Simulation summary

rhombohedral aluminum carbide | r2SCAN+rVV10 | volume: 11 Å³ per atom [experiment: volume 11.42 Å³/atom (diffraction)]
OsRh5P3 [I-4m2] | r2SCAN | volume: 14 Å³ per atom
HfCoGa5 [I4/mmm] | r2SCAN | volume: 16 Å³ per atom
LuCoO3 (lutetium cobaltite) [P21/m] | r2SCAN+U | volume: 11 Å³ per atom [experiment: LuCoO3 (Pnma): volume 10.01 Å³/atom (diffraction)]
ScCuPb [P63mc] | r2SCAN | volume: 20 Å³ per atom
LuAP (LuAP) | r2SCAN+rVV10 | volume: 10 Å³ per atom
ReGa [P3m1] | r2SCAN | volume: 15 Å³ per atom
CuPt6S14 [P-1] | r2SCAN | volume: 20 Å³ per atom
Na3YH2O2 [R-3m] | r2SCAN | volume: 14 Å³ per atom
Eu2Co2SiN [Immm] | r2SCAN | volume: 17 Å³ per atom
ordered Ba0.5Sr0.5CO3 [P21/m] | r2SCAN | volume: 14 Å³ per atom
Nb2TcRhAs2 [P21/m] | r2SCAN | volume: 16 Å³ per atom
cubic sodium sulfide | r2SCAN | volume: 23 Å³ per atom [experiment: volume 23.39 Å³/atom (diffraction)]
CsRhP [P4/nmm] | vdW-DF3-opt2 | volume: 30 Å³ per atom
YPtSb [F-43m] | r2SCAN | volume: 24 Å³ per atom [experiment: volume 23.05 Å³/atom (diffraction)]
Mg2FeH6 (magnesium iron hydride) [Fm-3m] | r2SCAN | volume: 7 Å³ per atom [experiment: volume 7.38 Å³/atom (diffraction)]
InHf2Te4 [R3m] | r2SCAN+rVV10 | volume: 30 Å³ per atom
ThGeSe [I4/mmm] | r2SCAN+rVV10 | volume: 24 Å³ per atom
Pd8P [Pnma] | r2SCAN | volume: 15 Å³ per atom
HfAsTe [Immm] | r2SCAN+rVV10 | volume: 22 Å³ per atom
ordered K1.5Na0.5MoO4 [C2/c] | r2SCAN | volume: 17 Å³ per atom [experiment: volume 17.14 Å³/atom (290 K, diffraction)]
TlAsF6 [R-3] | r2SCAN | volume: 15 Å³ per atom
CsTa3SnSb4 [P6/mmm] | r2SCAN+rVV10 | volume: 29 Å³ per atom
Ni2Ge (dinickel germanide) [Pnma] | r2SCAN | volume: 12 Å³ per atom